orthorhombic SiP in Cmc2₁ | r2SCAN0 | calculated band gap: 2.94 eV [experimental value: band gap 1.71 eV]
Nd₁₀OSe₁₄ in I4₁/acd, r2SCAN+rVV10 optimized structure | mBJ (remark: 4f levels left out) | calculated band gap: 1.93 eV
B₆O in R3̄m | r2SCANh | calculated band gap: 2.73 eV
SrO2 in I4/mmm | r2SCAN+D4 | calculated band gap: 3.48 eV
corundum-type Ta₂Mg₄O₉, using the r²SCAN-relaxed structure | r2SCAN with its own U and V | calculated band gap: 5.50 eV
PbCl2-type ThS₂ in Pnma | SCAN | calculated band gap: 1.42 eV
Cu2ZnGeSe4 in I-4, on the r2SCAN structure | CAM-B3LYP | calculated band gap: 3.49 eV [experimental value: band gap 1.38 eV (powder, diffuse reflectance)]
Rb₄GeP₄S₁₂ in C2/c, r2SCAN+rVV10 optimized structure | PBE0 | calculated band gap: 3.88 eV [experimental value: Rb4GeP4S12 (monoclinic): band gap 3.0 eV]
LiZnN in F-43m | revPBE | calculated band gap: 0.43 eV [experimental value: band gap 1.91 eV (at an unstated temperature)]
δ-Y2S3 in P21/m, on the r2SCAN structure | G0W0@HSE06 | calculated band gap: 3.07 eV [experimental value: band gap 2.58 eV (monoclinic)]
montebrasite (LiAlPO₅H) | PBE0 | calculated band gap: 8.69 eV
CsB₃O₅ in P2₁2₁2₁, using the r²SCAN-relaxed structure | HSE | calculated band gap: 7.21 eV [experimental value: optical gap 7.42 eV (absorption edge)]
vacancy-ordered double perovskite SnRb₂Br₆ | PBE0 | calculated band gap: 3.25 eV
Tl₆SI₄ in P4/mnc | revPBE+D3 | calculated band gap: 1.64 eV [experimental value: band gap 2.04 eV (direct)]
rock-salt KCl | HSEsol | calculated band gap: 6.45 eV [experimental value: band gap 8.5 eV (NaCl structure, approximate value)]
CdIn2S4 in Fd-3m, on the r2SCAN structure | r2SCAN0 | calculated band gap: 3.22 eV [experimental value: band gap 2.3 eV (spinel)]